Simulation summary

crystal & symmetry & case & functional & remark & magnetic moment [Bohr magnetons per atom] & experiment \\
\hline
Cu1 Fe1 In1 Ti1 & #216 & - & r2SCAN & not the ground state; doubtful & 0.37 & - \\
ZrTiFeAl3 & R3m & - & LDA & - & 0.18 & - \\
Co1 La1 & #63 & - & HSE06 & - & 0.27 & - \\
D022 VPt$_{3}$ & - & +3% equibiaxial strain in (100), other strain components zero & r2SCAN & - & 0.28 & unstrained VPt3 (I4/mmm): saturation moment per atom = 0.025 μB (4.2 K, high-field magnetization to 150 kOe) \\
CrNb2CN2 & Immm & -1.5% biaxial strain in the (010) plane & PBEsol & - & 0.00 & - \\
Cu4 Fe1 S4 & #121 & uniaxial [001] strain of +2% & r2SCAN & - & 0.44 & - \\
CuAl2-type Fe$_{2}$B & - & 4 GPa & LDA & - & 1.30 & Fe2B (CuAl2 type, I4/mcm) at ambient pressure: saturation moment per atom = 1.27 μB \\
cubic perovskite SrFeO$_{3}$ & - & - & HISS & - & 0.80 & saturation moment per atom = 0.7 μB (in a saturating field, 4 K, pulsed-field magnetization along [111]) \\